First-principles data

formula & space group & system & theory & remark & result & measured \\
\hline
trigonal HfSeTe & P3m1, No. 156 & +2% uniaxial strain along [11-20] & PBE+D3(BJ) & - & density of states within about 0.2 eV of the Fermi level 0.221 states/eV per atom; energy relative to the unstrained cell 2.974 meV/atom; uniaxial stress, positive in tension 1.762 GPa & - \\
hexagonal CuAgEu$_2$Sb$_2$ & P$\bar{6}$m2, No. 187 & - & PBE & doubtful & density of states within about 0.2 eV of the Fermi level 0.088 states/eV per atom; spin polarisation near the Fermi level 69.86 % & - \\
cubic RuSi$_2$ & Fm$\bar{3}$m, No. 225 & on the lattice of CoSi2 & AM05+SOC & - & density of states within about 0.2 eV of the Fermi level 0.577 states/eV per atom; mean Fermi velocity 6.543 10⁵ m/s & - \\
trigonal WZrHfSe$_6$ & P3m1, No. 156 & - & rSCAN & - & density of states within about 0.2 eV of the Fermi level 0.221 states/eV per atom & - \\
monoclinic InSb$_3$SeTe$_5$ & Cm, No. 8 & - & PBE+D3(BJ) & doubtful & density of states within about 0.2 eV of the Fermi level 0.208 states/eV per atom & - \\
monoclinic CaBaSi$_4$ & P2/m, No. 10 & +1% uniaxial strain along [010] & PBEsol & - & density of states within about 0.2 eV of the Fermi level 0.204 states/eV per atom & - \\
MgLi2 & Fd-3m & +1% biaxial strain in the (001) plane & PBE & - & density of states within about 0.2 eV of the Fermi level 0.531 states/eV per atom & - \\
orthorhombic Fe$_2$MoB$_4$ & Immm, No. 71 & +1.5% biaxial strain in the (100) plane & LDA & - & density of states within about 0.2 eV of the Fermi level 0.544 states/eV per atom; spin polarisation near the Fermi level -57.69 %; largest spin moment on one atom 0.716 μB & - \\
zinc-blende VN & - & - & TPSS & - & density of states within about 0.2 eV of the Fermi level 1.148 states/eV per atom; mean Fermi velocity 2.306 10⁵ m/s; spin polarisation near the Fermi level 64.85 %; largest spin moment on one atom 0.954 μB; energy relative to the rocksalt structure 228.4 meV/atom & - \\
Zn4ZrSb2As2 & P4/mmm & +3% biaxial strain in the (001) plane, other dimensions held & r2SCAN & - & density of states within about 0.2 eV of the Fermi level 0.264 states/eV per atom; mean in-plane stress, positive in tension 3.560 GPa & - \\
rock-salt ScBi & Fm-3m & - & optB88-vdW & - & density of states within about 0.2 eV of the Fermi level 0.183 states/eV per atom; mean Fermi velocity 5.841 10⁵ m/s; shear modulus (Hill average) 34.23 GPa; Young's modulus (Hill average) 86.68 GPa; elastic constant C11 140.6 GPa; elastic constant C12 22.44 GPa & - \\
Mo & - & at 6 GPa & LDA+SOC & - & density of states within about 0.2 eV of the Fermi level 0.633 states/eV per atom; mean Fermi velocity 7.850 10⁵ m/s; Drude plasma energy (mean over directions) 8.663 eV; resistivity times mean free path, ρλ (mean over directions) 5.965 10⁻¹⁶ Ω m² & Mo (Im-3m): product of resistivity and mean free path = 7.7 10⁻¹⁶ Ω m² (film, 295 K, by Fuchs' model, Fuchs-Sondheimer fit of resistivity against thickness); Mo (Im-3m) at ambient pressure: plasma energy = 7.2 eV (295 K, Drude fit) \\
tetragonal Pb$_4$FeMn & I422, No. 97 & - & PBEsol & - & density of states within about 0.2 eV of the Fermi level 0.746 states/eV per atom; spin polarisation near the Fermi level -31.61 %; largest spin moment on one atom 3.233 μB & - \\
tetragonal RuCoGeAl & P4mm, No. 99 & - & PBE & - & density of states within about 0.2 eV of the Fermi level 0.359 states/eV per atom; mean Fermi velocity 4.191 10⁵ m/s; spin polarisation near the Fermi level 11.00 %; largest spin moment on one atom 0.462 μB & - \\
low-temperature phase MnBi & P63/mmc & - & optB88-vdW & - & density of states within about 0.2 eV of the Fermi level 0.488 states/eV per atom; mean Fermi velocity 5.643 10⁵ m/s; spin polarisation near the Fermi level 4.52 %; largest spin moment on one atom 3.422 μB & ordered moment = 3.5 μB (single crystal, for Mn, 300 K, single-crystal neutron diffraction) \\
Zr$_2$Se$_3$Te & - & 2D slab & PBE+D3(BJ) & - & density of states within about 0.2 eV of the Fermi level 0.191 states/eV per atom & - \\
trigonal CuAgRh & P3m1, No. 156 & - & PW91 & - & density of states within about 0.2 eV of the Fermi level 0.865 states/eV per atom & - \\
trigonal InCuB$_2$C$_2$ & P$\bar{3}$m1, No. 164 & - & PBE & - & density of states within about 0.2 eV of the Fermi level 0.184 states/eV per atom & - \\
Ag & Im-3m & - & LDA & - & density of states within about 0.2 eV of the Fermi level 0.290 states/eV per atom; mean Fermi velocity 13.60 10⁵ m/s & - \\
Ag3Pd3Sn2 & P-6m2 & - & r²SCAN+rVV10 & - & density of states within about 0.2 eV of the Fermi level 0.410 states/eV per atom & - \\
TaTeSe & - & 2D slab & r²SCAN+rVV10 & - & density of states within about 0.2 eV of the Fermi level 0.837 states/eV per atom & - \\
rhombohedral NiCoMn$_2$P$_2$ & R3m, No. 160 & at 6 GPa & PBEsol & - & density of states within about 0.2 eV of the Fermi level 0.350 states/eV per atom; spin polarisation near the Fermi level 99.91 %; largest spin moment on one atom 3.212 μB & - \\
Co3Cu2 & P-3m1 & - & r2SCAN & - & density of states within about 0.2 eV of the Fermi level 0.548 states/eV per atom; spin polarisation near the Fermi level -49.56 %; largest spin moment on one atom 1.785 μB & - \\
A15 V3Si & Pm-3n & -1% biaxial strain in the (001) plane & r2SCAN & - & density of states within about 0.2 eV of the Fermi level 1.319 states/eV per atom & - \\
trigonal In$_2$AuSb$_2$ & P$\bar{3}$m1, No. 164 & at 0.5 GPa & PBE & doubtful & density of states within about 0.2 eV of the Fermi level 0.495 states/eV per atom & - \\
tetragonal Cu$_2$GePSb & P4mm, No. 99 & on the lattice of Cu2GePAs & WC & - & density of states within about 0.2 eV of the Fermi level 0.324 states/eV per atom & - \\
tetragonal AlMnSr$_2$O$_6$ & P4/mmm, No. 123 & on the lattice of Sr2MnFeO6 & revPBE & - & density of states within about 0.2 eV of the Fermi level 0.560 states/eV per atom; spin polarisation near the Fermi level 61.64 %; largest spin moment on one atom 1.970 μB & - \\
Cu3Co & Pmm2 & - & LDA & - & density of states within about 0.2 eV of the Fermi level 0.842 states/eV per atom; mean Fermi velocity 2.905 10⁵ m/s; spin polarisation near the Fermi level -51.86 %; largest spin moment on one atom 1.337 μB & - \\
Re$_2$Se$_3$S & - & 2D slab, on the lattice of Ta2Se3S & MS2 & - & density of states within about 0.2 eV of the Fermi level 0.666 states/eV per atom; spin polarisation near the Fermi level 6.92 %; largest spin moment on one atom 0.208 μB & - \\
tetragonal NbFeSn$_2$O$_6$ & P4/mmm, No. 123 & - & PBE & - & density of states within about 0.2 eV of the Fermi level 0.245 states/eV per atom; spin polarisation near the Fermi level -43.23 %; largest spin moment on one atom 3.553 μB & - \\
orthorhombic Al$_2$Ni & Immm, No. 71 & -2.4% biaxial strain in the (001) plane, other dimensions held & PBEsol & - & density of states within about 0.2 eV of the Fermi level 0.277 states/eV per atom; mean Fermi velocity 7.406 10⁵ m/s; energy relative to the unstrained cell 14.03 meV/atom; mean in-plane stress, positive in tension -7.447 GPa & - \\
tetragonal Ru$_2$CeSi$_2$ & I4/mmm, No. 139 & - & PBEsol & doubtful & density of states within about 0.2 eV of the Fermi level 1.125 states/eV per atom & - \\